Simulation summary

Compound	Space group	Case	Theory	Volume [Å^3/atom]	observed
NbInAl2	Pmma	no spin	r²SCAN	19.1	-
CuP	Cmcm	NM calculation	r2SCAN+rVV10	14.5	-
Ag2Ca2O3	Pmm2	NM calculation	r²SCAN	14.9	-
F2Pd5Si2	P21	-	r²SCAN	16.0	-
BaO4Zn3	P21	-	r²SCAN	13.9	-
Al2BN3	P21	-	r²SCAN	9.8	-
manganese ditelluride	P-3m1	-	r²SCAN	27.3	MnTe2 (Pa-3): volume = 27.89 Å³/atom (diffraction)
NbP2Se7	C2/m	-	r2SCAN+rVV10	25.2	-
CaScAlSiO6	P21/c	-	r²SCAN	11.7	-
BiCu2InTe4	Pm	-	r2SCAN+rVV10	29.6	-
FeGePdS4Sn	P21	-	r2SCAN+rVV10	17.5	-
GdIn3O6	P212121	-	r²SCAN	13.2	-